Simulation summary

With r²SCAN, we obtain for MnP-type nickel monosilicide (+2.25% uniaxial strain along [010]) a mean atomic volume of 11.9 Å^3/atom. Measurements on unstrained NiSi (Pnma) find a volume of 12.15 Å³/atom (diffraction).
Calculations on YCuSnSe$_2$S (No. 9) (-1.2% biaxial strain in the (100) plane) with r²SCAN yield a mean atomic volume of 23.5 Å^3/atom.
Calculations on Ga$_7$As$_4$Sb$_3$ (No. 160) (at 4 GPa) with r²SCAN yield a ΔV/V of -5.564 %.
With GGA-PBEsol, we obtain for ordered NaAgBr$_{1.5}$I$_{0.5}$ (No. 123) a ⟨ε$_∞$⟩ of 4.870 and a directionally averaged long-wavelength refractive index of 2.207.